Compound  Symmetry  Case  Theory  Calculated electronic band gap [eV]  experimental value
InAl11  Amm2  -  PBEsol  0.00  -
ordered Ga0.5Al1.5O3  No. 148  R-3 order with 12% unlike pairs  PBE+D3(BJ)  4.56  Ga0.5Al1.5O3 (alloy, R-3c): band gap 7.88 eV (film, XPS energy-loss onset)
stishovite (SiO2)  -  -  GLLB-SC  8.62  optical gap 8.75 eV (single crystal, 290 K, optical absorption threshold)
PdHfSi  No. 62  at 10 GPa  r2SCAN  0.00  -
CuAu-ordered Ga0.5Al0.5As  -  +1% uniaxial strain along [001]  PBE+D3(BJ)  0.99  -
TiSiC2  P3m1  +2% biaxial strain in the (0001) plane, other dimensions held  HSE06  1.94  -
CrVTe4  P2/m  -  vdW-DF-cx  0.00  -
cubic AlLaO3  No. 221  -  SCAN  4.00  AlLaO3 (perovskite): band gap 5.6 eV (d-state bandgap)
ordered Mg0.75Zn0.25O  No. 221  -  PBE  2.15  -
YIn3Sc4N8  No. 6  +1.6% biaxial strain in the (001) plane  HSE06  2.10  -
NbAlO4  No. 65  +2.4% biaxial strain in the (010) plane, other dimensions held  GW (G0W0@PBE)  2.85  -
LiK5Se3  No. 189  at 2 GPa  GLLB-SC  4.51  -
ordered Hf0.5Zr0.25Ti0.25O2  No. 121  -  RPBE  3.45  -
Zr2SrPbO6  No. 38  -  PBE0@PBE  5.74  -
Sn2Fe3Mo3  No. 38  +2.4% uniaxial strain along [001], other dimensions held  PBE  0.00  -
HfSiO4  P21/m  on the lattice of HfTiO4  r2SCAN  4.17  unstrained HfSiO4 (amorphous): band gap 6.0 eV